{"compound": "ideal beta-cristobalite GeO2", "space_group": "Fd-3m", "experimental value": "GeO2 (P42/mnm): volume 9.21 Å³/atom (diffraction)", "method": "MACE-MPA-0 (machine-learned potential)", "volume per atom [Å³/atom]": 21.4}
{"compound": "YGaScInN4", "space_group": "Pmm2", "method": "GGA-PBE", "volume per atom [Å³/atom]": 12.3}
{"compound": "fcc aluminum", "experimental value": "volume 16.60 Å³/atom (diffraction)", "method": "LDA", "volume per atom [Å³/atom]": 15.6}
{"compound": "CdI2-type magnesium iodide", "experimental value": "volume 34.18 Å³/atom (150 K, diffraction)", "method": "rev-vdW-DF2", "volume per atom [Å³/atom]": 34.2}
{"compound": "Mg6SeSTe4", "space_group": "C2/m, monoclinic", "method": "GGA-PBEsol", "volume per atom [Å³/atom]": 23.4}
{"compound": "zirconium", "space_group": "Fm-3m, cubic", "experimental value": "Zr (Im-3m): volume 23.72 Å³/atom (diffraction)", "method": "GGA-PBE", "volume per atom [Å³/atom]": 23.2}
{"compound": "YTaW4", "space_group": "F-43m", "method": "MACE-MPA-0 (machine-learned potential)", "volume per atom [Å³/atom]": 18.7}
{"compound": "Mg3Zn5Te8", "space_group": "Cm", "method": "GGA-PBE", "volume per atom [Å³/atom]": 31.4}
{"compound": "LiAlSi2O6", "space_group": "C2/c, monoclinic", "experimental value": "volume 9.76 Å³/atom (298 K, diffraction)", "method": "rigid-ion Morse (force field)", "volume per atom [Å³/atom]": 9.8}
{"compound": "TaRe2", "space_group": "I4/mmm, tetragonal", "method": "PET-MAD-S 1.6 (machine-learned potential)", "volume per atom [Å³/atom]": 15.7}
{"compound": "Ba2LaNbO6", "space_group": "C2/m, monoclinic", "experimental value": "volume 15.61 Å³/atom (300 K, diffraction)", "method": "PET-OMAD-S (machine-learned potential)", "volume per atom [Å³/atom]": 16.1}
{"compound": "Cd6Zn4S6TeSe3", "space_group": "P1, triclinic", "method": "Stillinger-Weber (force field)", "volume per atom [Å³/atom]": 24.4}
{"compound": "Mo3WS4Se4", "space_group": "R3m, rhombohedral", "method": "r2SCAN+D3(BJ)", "volume per atom [Å³/atom]": 19.1}
{"compound": "SnSTe", "space_group": "Pm, monoclinic", "method": "PBE+D3(BJ)", "volume per atom [Å³/atom]": 26.4}
{"compound": "TiWAl3Sn", "space_group": "Fdd2, orthorhombic", "method": "GGA-PBEsol", "volume per atom [Å³/atom]": 19.2}
{"compound": "ZnSiN2", "space_group": "R-3m", "method": "PET-OMat-S (machine-learned potential)", "volume per atom [Å³/atom]": 8.8}